Computed values

DFT-PBE run on orthorhombic SnGeSi in Imm2 finished: DOS near EF (about ±0.2 eV) = 0.082 states/eV per atom
DFT-PBEsol run on monoclinic ZnMgO2 in Pm, neutral Zn vacancy defect (v_{Zn}) (site 2 of 3), 24-atom cell finished: M_tot per cell = 2 Bohr magnetons, largest local magnetic moment (spin contribution) = 0.369 Bohr magnetons
DFT-HSE06 run on tetragonal Ag2KSbS4 in I-42m, Cd dopant on an Ag site (Cd_{Ag}), 1 in 8 finished: largest local magnetic moment (spin contribution) = 0.025 Bohr magnetons
DFT (LDA) run on β-quartz silicon(IV) oxide finished: effective mass of electrons = 0.53 m_0; vs experimental value: SiO2 (amorphous): electron mass 0.5 m_e (film, tunnelling effective mass, thermally grown thin oxide, Fowler-Nordheim tunnelling)
PBE+D3 run on Janus SnSSe in P3m1, sheet, 4 layers (remark: doubtful) finished: E_vac − E_VBM = 5.45 eV
PET-OMat-S (machine-learned potential) run on cubic GaW4S8 in F-43m finished: average volume per atom = 18.2 Å³ per atom
DFT-PBE run on TlAlSSe in R3m, (11-20) surface, 7.3 Å film finished: electron affinity = 4.26 eV
DFT (LDA) run on rhombohedral PdNiCo6Si8 in R3 finished: average volume per atom = 10.8 Å³ per atom
DFT-r2SCAN run on HfTi2TaSi8 in Pm, V substituting for Ti (site 2 of 2), 1 in 4 finished: substitution energy = 1.12 eV
DFT-PBE run on BaAg2SnSe4 in I222, neutral Ag-on-Sn antisite, 32-atom cell (remark: doubtful: the moment doesn't fit the electron count, so bands are partly filled on this k-mesh) finished: computed maximum gap around the Fermi energy = 0.245 eV, computed occupied-unoccupied gap = 0.000 eV; vs experimental value: undoped BaAg2SnSe4 (I222): band gap 1.42 eV (298 K, diffuse reflectance)
revTPSS run on HfZrSe3Te in P3m1, neutral Hf-on-Zr antisite, 24-atom cell, from the pure elements (remark: doubtful: it includes the strain energy of another functional's geometry) finished: formation energy = 0.11 eV
DFT-PBEsol run on dolomite MgCaC2O6 in R-3, B dopant on a C site (B_{C}), 1 in 8 finished: M_tot per cell = 1 Bohr magnetons, largest local magnetic moment (spin contribution) = 0.223 Bohr magnetons
DFT-r2SCAN run on scandium diboride (ScB2), (11-20) slab, about 11 Å thick finished: computed band-gap energy = 0.00 eV
DFT-PBE run on In2Te2S in Cm, Sn substituting for In (next to 1 S and 3 Te), 1 in 12 finished: DOS near EF (about ±0.4 eV) = 0.187 states/eV per atom
DFT-PBEsol run on tetragonal mercury thioindate (HgIn2S4) in I4_1/amd, Ge dopant on an In site (Ge_{In}), 1 in 8 finished: cell length a = 7.666 Å, c lattice constant = 10.84 Å, mean dopant–neighbour distance over the 6 closest atoms = 2.527 Å, per-atom volume change ΔV/V0 = -0.892 %
DFT-r2SCAN run on rhombohedral Al2CuAg in R3m, (11-20)-oriented surface, 4.3 Å film finished: vacuum work function = 4.24 eV
DFT-PBEsol run on sillimanite (Al2SiO5), Cd dopant on an Al site (Cd_{Al}) (6-fold site), 1 in 8 (remark: doubtful) finished: M_tot per cell = 0.473 Bohr magnetons, largest local magnetic moment (spin contribution) = 0.078 Bohr magnetons
DFT-PBEsol run on LuRu2Si2 in I4/mmm, neutral Lu vacancy, 25-atom cell, from the pure elements (remark: doubtful: it includes the strain energy of another functional's geometry) finished: formation energy = 5.08 eV
WC run on trigonal Al2FeF9 in P-3m1 finished: E_form = -3.10 eV/atom
DFT-PBE run on Cs4SnTeS3 in R3m (remark: doubtful: it includes the strain energy of another functional's geometry) finished: ΔE_mix vs. P-43m Cs4SnS4 and P-43m Cs4SnTe4 = 16.88 meV/atom
DFT-r2SCAN run on cubic trisodium bismuthide, (110)-oriented surface, 16.1 Å film finished: electron affinity = 3.21 eV
DFT-PBEsol run on trigonal Zr2HfN3 in P-3m1, O dopant on a N site (O_{N}) (next to 6 Zr), 8.33% O finished: cell length a = 3.201 Å, c lattice constant = 7.876 Å, mean dopant–neighbour distance over the 6 closest atoms = 2.320 Å, per-atom volume change ΔV/V0 = -0.027 %
DFT-PBEsol run on hexagonal CoFe in P-6m2, (11-20)-oriented surface, 8.5 Å film (remark: doubtful) finished: surface energy = 3.83 J m⁻²
DFT-PBEsol run on WMo3N4 in P-3m1, P substituting for N (next to 6 Mo), 1 in 16 finished: substitution energy = 1.97 eV
DFT-PBE run on Au2ZnSiO4 in P-3m1 (remark: doubtful) finished: DOS near EF (about ±0.4 eV) = 0.551 states/eV per atom
MACE-MPA-0 (machine-learned potential) run on rhombohedral AlBiO3, (11-20)-oriented surface, 5.4 Å film finished: surface energy = 0.47 J m⁻²
DFT (LDA) run on CrSBr in Pmmn (remark: doubtful: the gap is so narrow that the bands may be crossed or inverted) finished: computed band-gap energy = 0.05 eV; vs experimental value: band gap 1.5 eV (single crystal, direct, approximate value)
DFT-r2SCAN run on In3P2As in Imm2, (100) surface, 8.4 Å film finished: surface energy = 0.65 J m⁻²
DFT-PBEsol run on NaLi3Ta4O12 in R32 finished: E_form = -2.75 eV/atom
revPBE run on hexagonal Na3Sb in P63/mmc, (0001) surface, 14.2 Å film finished: electron affinity = 2.04 eV; vs experimental value: Na3Sb (hexagonal, P63/mmc): electron affinity 2.5 eV (n-type photocathode)
DFT-PBEsol run on cubic YAgCs2Cl6 in Fm-3m, Ce dopant on an Y site (Ce_{Y}), 1 in 4 finished: cell length a = 10.62 Å, mean dopant–neighbour distance over the 6 closest atoms = 2.703 Å, per-atom volume change ΔV/V0 = 1.437 %
MACE-MPA-0 (machine-learned potential) run on PtPd2 in P-3m1, Ga substituting for Pt, 1 in 9 finished: substitution energy = -1.70 eV